Calculations on CuScS2 (space group P6_3mc, hexagonal) with HISS yield a calculated band gap by HISS of 2.29 eV and a calculated excess of the least direct gap over the band gap by HISS of 0.85 eV. Measurements on CuScS2 (P3m1) find a band gap of 2.05 eV (powder, diffuse reflection spectroscopy).
With anisotropic Eliashberg theory in r²SCAN, we obtain for Sc3SiB5 (space group R32, rhombohedral) a superconducting temperature by anisotropic Eliashberg theory in r2SCAN of 0.0 K.
With PBEsol, we obtain for Mg4RhAu6Ga6 (space group Im-3m, cubic) a shear modulus of 55 GPa and a Young's modulus of 142 GPa.
With r²SCAN, we obtain for NiAs-type PtSn (space group P63/mmc) a volume of 20 Å³/atom. In the lab, it shows a volume of 19.81 Å³/atom (diffraction).
With r²SCAN, we obtain for Bi2Re2O7 (space group Fd-3m, cubic) a largest atomic moment of 1.28 μB, a magnetisation of 0.00 T and a lead of parallel spins over the best other order of -174 meV per magnetic atom.
With r²SCAN, we obtain for Li5Ga2Al2 (space group P-3m1, trigonal) (spin-orbit: if heavy) a resistivity at 300 K of a square wire 8 nm wide in r2SCAN, with any correction for spin-orbit coupling of 30.8 μΩ cm.
Calculations on In7Se2S7 (space group P3m1) with r²SCAN+rVV10 yield a contrast of the reflectance between polarisations at 555 nm of 2 points.
With HSE06, we obtain for LiAl4O5(OH)3 (space group Pm, monoclinic) a calculated band gap of 7.4 eV.
With r²SCAN, we obtain for Ti5N6 (space group C2/m, monoclinic) a width of the hyperbolic range of photon energy of 0.00 eV, a chroma C* of 4, a lightness L* of 61, a redness a* of -2, a yellowness b* of -3 and a least plasma energy over polarisations of 3.89 eV.
Calculations on V4CAs3 (space group P6_3/mmc, hexagonal) with r²SCAN yield a density of 6.86 g/cm³, an energy above competing phases of 77 meV/atom, a cohesive energy of 4.93 eV/atom and a states at Fermi level of 0.40 per eV per atom.
With r²SCAN+rVV10, we obtain for the (10-14) Ba6CoSc2Ta3O18 surface (space group P-6m2, hexagonal) (spin polarization neglected) a surface energy of 1.7 J/m2.
With Meep, on r²SCAN with the gap of HSE06, we obtain for ordered NaMg0.5Cd1.5AlTe4 (space group P1, triclinic) a wire-grid extinction ratio at 248 nm of 43.6 dB and a wire-grid transmittance at 248 nm of 42 %.